First-principles data

When Na₂Rb₂SeTe (P4mm) is calculated with DFT-LDA, the formation energy from the elements is -1.17 eV/atom.
We ran PET-MAD-S 1.6 (machine-learned potential) on F₆HgMgNa₂ (R3) (under uniaxial strain of +1% in the [11̄00] direction) and found that its volume per atom is 13.3 Å^3/atom.
When Mo₅Ta₃ (P4/mmm) is calculated with r2SCAN+D3(BJ)+SOC, the near-Fermi-level density of states (DOS, window half-width ≈ 0.2 eV) is 0.460 states/eV per atom.
We ran DFT-LDA on CaLi₂Na₂P₂ (R3̄m) (-2.4% strain along the [11̄00] axis, no transverse cell relaxation) and found that its E(ε) − E(0) is 3.545 meV atom⁻¹ and its uniaxial stress (tension positive) is -2.598 GPa.
When 6H-CSi (P6₃mc) ((101̄0)-plane biaxial strain: +1%) is calculated with HSE06 hybrid DFT, the calculated VBM–CBM gap is 2.80 eV. When unstrained CSi (6H, P63mc) is measured, the band gap is 3.0 eV (indirect).
We ran HSE12 on MgS₂Zn (R3m) and found that its calculated VBM–CBM gap is 4.00 eV.
We ran HSE06+D3(BJ) on InGa5Te3Se3 (Cm) and found that its effective mass of electrons is 0.18 mₑ.
We ran rev-vdW-DF2 on As₄Ca₅Sr₃ (C2) (sheared by +1.12% between the [010] and [001] axes) and found that its calculated VBM–CBM gap is 0.00 eV.
When SrGeNb2O8 (C2/m) is calculated with DFT-LDA (remark: doubtful: it includes the strain energy of another functional's geometry), the formation energy from the elements is -2.78 eV/atom.
We ran DFT (PBEsol) on GeTaV (P6̄2m) and found that its polycrystalline Poisson's ratio ν (Hill average) is 0.303, its polycrystalline longitudinal elastic wave velocity vl is 5.350 km/s, its vt (polycrystal) is 2.843 km/s and its Debye characteristic temperature from elastic data is 383.5 K.
When Rb2WOCl5 (I4mm) (+0.75% uniaxial strain along [001]) is calculated with r2SCAN+D3(BJ), the near-Fermi-level density of states (DOS, window half-width ≈ 0.2 eV) is 0.420 states/eV per atom, the E(ε) − E(0) is 0.063 meV atom⁻¹ and the uniaxial stress (tension positive) is 0.136 GPa.
When Fr₂I₅Li₃ (C2/m) is calculated with SOGGA, the directionally averaged hole effective mass (harmonic mean) is 0.805 mₑ.
We ran HISS on Al₂Ir₆Zn₃Zr (Immm) ((100)-plane biaxial strain: +1.5%) and found that its calculated VBM–CBM gap is 0.00 eV.
We ran optB86b-vdW on MnOsSi4 (P4/mmm) (remark: without LO-TO splitting) and found that its maximum zone-center phonon frequency (no LO-TO splitting) is 551 cm⁻¹.
We ran DFT (PBEsol) on zincblende BeS ((001)-plane biaxial strain: +1.5%) and found that its lowest zone-centre optic mode frequency (negative when imaginary) is 563.5 cm⁻¹.
When Ge₄Si₃Sn (Pm) is calculated with GFN1-xTB (tight binding), the volume per atom is 24.2 Å^3/atom.
We ran DFT (PBEsol) on Y2Cu2Te (P-6m2) and found that its near-Fermi-level density of states (DOS, window half-width ≈ 0.2 eV) is 0.623 states/eV per atom, its G_VRH is 22.29 GPa, its E_VRH is 61.07 GPa, its C11 is 116.4 GPa, its C12 is 67.50 GPa and its C13 is 54.66 GPa.
We ran r2SCAN meta-GGA on Al₂BiSbSc₂ (I4mm) (remark: without LO-TO splitting) and found that its maximum zone-center phonon frequency (no LO-TO splitting) is 312 cm⁻¹.
When alpha-N (Pa-3) (at 1 GPa) is calculated with HSE06+D3, the calculated VBM–CBM gap is 9.31 eV. In experiments on N2 (Pa-3), the optical gap is 8.5 eV (film, 6 K, VUV absorption).
When LaO₁₀Pd₄Y₃ (Pm) ((001)-plane biaxial strain: -2.4%) is calculated with r2SCAN meta-GGA, the volume per atom is 12.6 Å^3/atom.
We ran DFT-LDA on ClF (P21/c) (at 3 GPa) and found that its lowest zone-centre optic mode frequency (negative when imaginary) is 72.12 cm⁻¹.
We ran DFT-LDA on HfS₃TeZr (P3m1) and found that its near-Fermi-level density of states (DOS, window half-width ≈ 0.2 eV) is 0.254 states/eV per atom.
When BeCd₂O₃ (Imm2) is calculated with DFT (PBEsol), the effective mass of electrons is 0.14 mₑ.
We ran HSE06 hybrid DFT on Ag₂CuPt₃ (P3̄m1) (under uniaxial strain of +2% in the [112̄0] direction) and found that its volume per atom is 15.4 Å^3/atom.